Simulation summary

Task: estimate the LDA result for CuSrBaO$_3$ (010) (Imm2) (thickness t = 8.1 Å).
Answer: IP 3.3 eV

Q: What does r²SCAN give for Co$_2$AgNaO$_4$ (010) (C2/m) (thickness t = 7.2 Å)?
A: The IP is 3.9 eV.

Task: estimate the PBE+rVV10L result for GeSi$_2$ (010) (Imm2) (H-terminated 17.7 Å slab).
Answer: IP 4.5 eV

Task: estimate the HSE06@PBE result for a 2D slab of MoWS$_2$Se$_2$ (Pm) (2-layer-thick film).
Answer: IP 5.4 eV

Q: What does HSE06 give for BiBaO$_2$Cl (100) (Cmcm) (thickness t = 8.7 Å)?
A: The IP is 5.3 eV.

Q: What does PBE+D3(BJ) give for a 2D slab of WSSe (P$\bar{3}$m1) (2-layer-thick film)?
A: The IP is 4.5 eV.

Task: estimate the r²SCAN result for SnCdP$_2$ chalcopyrite (110) (thickness t = 8.3 Å).
Answer: IP 5.5 eV

Q: What does PBEsol+D3(BJ) give for neutral V$_{\mathrm{Te}}$ (site 3 of 4) in a sheet of BiSbSeTe$_2$ (cell size N$_{atoms}$ = 20) (remark: doubtful)?
A: The IP is 4.9 eV.

Q: What does HSE06@PBE give for a 2D slab of brucite MgH$_2$O$_2$ (1 monolayer)?
A: The IP is 6.0 eV.

Q: What does PBEsol give for ScKO$_2$ (11$\bar{2}$0) (R$\bar{3}$m) (thickness t = 4.8 Å)?
A: The IP is 3.4 eV.

Task: estimate the PBEsol result for the (001) surface of tetragonal scheelite BiVO4 (I41/a) (5.8 Å film).
Answer: IP 7.3 eV

Q: What does HSE06@PBE give for GeSiN$_2$O (010) (Cc) (thickness t = 8.6 Å)?
A: The IP is 7.5 eV.

Q: What does HSE06@PBE give for wurtzite CdTe (11$\bar{2}$0) (thickness t = 6.9 Å)?
A: The IP is 5.9 eV.
Experimentally, CdTe (F-43m) has an ionisation energy of 5.8 eV.

Q: What does PBEsol give for a (001) slab of SnSc$_2$O$_5$ (~10 Å thick, indexed on the ordered crystal's axes)?
A: The IP is 5.4 eV.

Task: estimate the r²SCAN result for a (001) slab of sellaite (MgF$_2$) (thickness t = 4.6 Å).
Answer: IP 8.0 eV

Q: What does PBEsol give for SnGe$_4$SeTe$_4$ (11$\bar{2}$0) (R3m) (thickness t = 6.3 Å)?
A: The IP is 4.7 eV.

Q: What does PBE+D3(BJ) give for a 2D slab of tetragonal BiOI (P4/nmm) (1 monolayer)?
A: The IP is 6.3 eV.

Task: estimate the PBE result for the (110) surface of ZnTe (F-43m) (6.6 Å film).
Answer: IP 5.3 eV
In the lab, the (110) surface of ZnTe (F-43m) shows an ionisation energy of 5.76 eV ((110) face).

Task: estimate the PBE result for orthorhombic ZnSiN$_2$ (100) (Pna2$_1$) (thickness t = 7.9 Å).
Answer: IP 5.7 eV

Q: What does r²SCAN give for a 2D slab of tungstenite (WS$_2$) (P6$_3$/mmc) (3-layer-thick film)?
A: The IP is 5.4 eV.
As measured, WS2 (R3m) has an ionisation energy of 5.74 eV (film, 1 layer).

Task: estimate the revTPSS result for Al$_3$As$_2$Sb (010) (Imm2) (thickness t = 12.4 Å).
Answer: IP 4.9 eV

Q: What does PBE give for MnKS$_2$ (001) (C2/c) (thickness t = 4.9 Å)?
A: The IP is 4.4 eV.

Task: estimate the PBE+D3(BJ) result for a sheet of Sb2STe2 (R3m) (2 layers) (remark: doubtful).
Answer: IP 5.7 eV

Q: What does HSE06 give for a nanosheet of GeBiSbTe4 (R3m) (layer number N = 1) (remark: doubtful)?
A: The IP is 5.4 eV.

Task: estimate the HSE06 result for a 2D slab of BiTeI (with +0.75% equibiaxial strain applied in the sheet plane) (remark: doubtful).
Answer: IP 6.2 eV

Task: estimate the PBE result for a (101) slab of Ga$_2$ZnS$_4$ (slab thickness of about 9 Å, indexed in the ordered cell, S atoms nearest the surface replaced with O).
Answer: IP 6.5 eV

Task: estimate the HSE06@PBE result for hexagonal Na$_3$Sb (0001) (thickness t = 19.1 Å).
Answer: IP 3.1 eV
Experiment gives Na3Sb (P63/mmc) an ionisation energy of 3.1 eV (film, effective photoemission threshold of photocathode).

Task: estimate the HSE06@PBE result for the (001) surface of rock-salt RbCl (Fm-3m) (16.3 Å film).
Answer: IP 7.1 eV

Task: estimate the AM05 result for beta-Si$_3$N$_4$ (0001) (thickness t = 4.4 Å).
Answer: IP 5.8 eV

Task: estimate the PBEsol result for C (110) (Fd$\bar{3}$m) (H-terminated 5.0 Å slab).
Answer: IP 3.5 eV

Q: What does PBEsol give for ordered Ga$_{0.5}$Al$_{0.5}$P (11$\bar{2}$0) (P3m1) (thickness t = 11.5 Å)?
A: The IP is 5.6 eV.

Task: estimate the HSE06@PBE result for AlGa$_2$InP$_4$ (010) (Cm) (thickness t = 7.8 Å).
Answer: IP 5.9 eV